{"formula": "RbAcHgTe3", "sg": "Cmcm", "xc": "DFT (r2SCAN)", "crystal density [g cm⁻³]": 6.14, "decomposition energy ΔEd (compound minus competing phases) [meV per atom]": -2, "energy of cohesion [eV atom⁻¹]": 3.18}
{"formula": "NaRe3O2N4", "sg": "C2/c", "xc": "DFT (r2SCAN)", "total magnetic moment per atom [Bohr magnetons per atom]": 0.00}
{"formula": "ferroferric oxide (Fe3O4)", "sg": "C2/m", "observed": "Fe3O4 (Fd-3m): formation enthalpy -1120 kJ/mol (298 K, thermochemical tables)", "xc": "r2SCAN+U", "heat of formation [eV atom⁻¹]": -1.57}
{"formula": "LuBe2", "sg": "Fd-3m", "xc": "DFT (r2SCAN)", "crystal density [g cm⁻³]": 7.57, "decomposition energy ΔEd (compound minus competing phases) [meV per atom]": 142, "energy of cohesion [eV atom⁻¹]": 3.97, "DOS(EF) [per eV per atom]": 0.38}
{"formula": "Cs3YF6", "sg": "R-3c", "xc": "DFT (r2SCAN)", "heat of formation [eV atom⁻¹]": -3.56}
{"formula": "Mg2HfO4", "sg": "Fd-3m", "xc": "DFT (r2SCAN)", "calculated bandgap energy [eV]": 5.22}
{"formula": "Ba2Pd4GaSn", "sg": "Pmm2", "xc": "DFT (PBEsol)", "crystal density [g cm⁻³]": 7.69, "DOS(EF) [per eV per atom]": 0.38}
{"formula": "Hf3Co7Be2", "sg": "R-3m", "xc": "DFT (PBE)", "heat of formation [eV atom⁻¹]": -0.37}
{"formula": "ordered RuBr2.5Cl6.5", "sg": "P1", "xc": "r2SCAN+rVV10", "remark": "the magnetic order is undecided", "maximum atomic magnetic moment μ_max [μB]": 1.17, "μ_0M_s [T]": 0.00, "energy by which FM order is favored over the best competing order [meV per magnetic atom]": -1}
{"formula": "Na3Lu4AgO8", "sg": "R-3m", "xc": "hybrid DFT (HSE06)", "crystal density [g cm⁻³]": 7.78, "decomposition energy ΔEd (compound minus competing phases) [meV per atom]": 35}
{"formula": "Ba2Al4GeSi3", "sg": "P4mm", "xc": "DFT (r2SCAN)", "crystal density [g cm⁻³]": 3.85, "decomposition energy ΔEd (compound minus competing phases) [meV per atom]": 12, "energy of cohesion [eV atom⁻¹]": 4.02, "DOS(EF) [per eV per atom]": 0.20}
{"formula": "CsTaS3", "sg": "P63/mmc", "xc": "HSEsol", "crystal density [g cm⁻³]": 5.03, "decomposition energy ΔEd (compound minus competing phases) [meV per atom]": 52}
{"formula": "CaO2H2", "sg": "Pnma", "observed": "CaO2H2 (P-3m1): volume 10.96 Å³/atom (298 K, diffraction)", "xc": "DFT (PBE)", "volume [Å3/atom]": 12.0}
{"formula": "Hf2Ti3S2", "sg": "C2/m", "xc": "DFT (r2SCAN)", "heat of formation [eV atom⁻¹]": -0.91}
{"formula": "NbNiAs2", "sg": "Pnma", "xc": "DFT (r2SCAN)", "total magnetic moment per atom [Bohr magnetons per atom]": 0.00}
{"formula": "YCl3", "sg": "P63/m", "observed": "YCl3 (C2/m): density 2.67 g/cm³, cohesive energy 4.64 eV per atom (heats of formation)", "xc": "DFT (r2SCAN)", "crystal density [g cm⁻³]": 3.34, "energy of cohesion [eV atom⁻¹]": 4.61}